Simulation summary

Formula  Space group  Case  Method  Remark  Result  measured
tetragonal InSc  P4/mmm  -  WC  -  resistivity times mean free path, ρλ (along c) 13.62 10⁻¹⁶ Ω m²  -
orthorhombic VSi$_2$ (vanadium disilicide)  Fddd  -1.5% biaxial strain in (100), no Poisson relaxation  SevenNet-l3i5 (machine-learned potential)  -  energy relative to the unstrained cell 7.372 meV/atom; mean in-plane stress, positive in tension -6.391 GPa  -
orthorhombic Na$_2$MgBrClI$_2$  Immm  -  r²SCAN  -  calculated band gap 3.73 eV  -
triclinic GaAsSSe$_3$  P1  -  r²SCAN  doubtful  hole mass (harmonic mean over directions) 0.821 m_e  -
1T-tantalum(IV) selenide  -  under uniaxial strain of +2% in the [1$\bar{1}$00] direction  LDA  -  volume 20.5 Å³ per atom  unstrained TaSe2 (P63/mmc): volume 21.58 Å³/atom (diffraction)
double perovskite tricalcium tungstate  -  (100) plane strained biaxially by +1.2%  r²SCAN  -  lowest optical phonon at the zone centre (negative if imaginary) 76.68 cm⁻¹  -
trigonal GeSi$_2$C$_3$  P3m1  -  B3PW91  -  calculated smallest direct gap 4.512 eV  -
tetragonal MoVC  I$\bar{4}$2d  in the TiVC lattice  r2SCAN+SOC  -  density of states within about 0.4 eV of the Fermi level 0.709 states/eV per atom  -
tetragonal Co$_4$SiGe  P4/mmm  -  HSE06  doubtful: the cells may be in different spin or electronic states, so their differences needn't come from the stated change  density of states within about 0.4 eV of the Fermi level 0.525 states/eV per atom; spin polarisation near the Fermi level -31.14 %; largest spin moment on one atom 1.565 μB; energy of mixing from Co2Si and Co2Ge in the Fm-3m structure -191.7 meV/atom  -
AlH3  R-3c  -  PET-OMAD-S (machine-learned potential)  -  elastic constant C44 14.18 GPa; Poisson's ratio (Hill average) 0.240; longitudinal speed of sound in a polycrystal 6.359 km/s; transverse speed of sound in a polycrystal 3.720 km/s; elastic Debye temperature 613.0 K  -
cubic Ni$_3$Si (trinickel silicide)  Fm$\bar{3}$m  -  LDA  -  calculated band gap 0.00 eV  Ni3Si (Pm-3m): band gap 0 eV (metallic, no gap)
stannite-type copper zinc tin sulfide  -  -  r²SCAN  -  lowest optical phonon at the zone centre (negative if imaginary) 75.28 cm⁻¹; mean lattice thermal conductivity at 300 K 9.809 W/(m K); lattice thermal conductivity across the c axis at 300 K 10.05 W/(m K); lattice thermal conductivity along the c axis at 300 K 9.331 W/(m K); mean lattice thermal conductivity at 300 K with a single isotope of each element 9.937 W/(m K)  thermal conductivity 3 W/(m K) (300 K, measured total conductivity of a poor electrical conductor)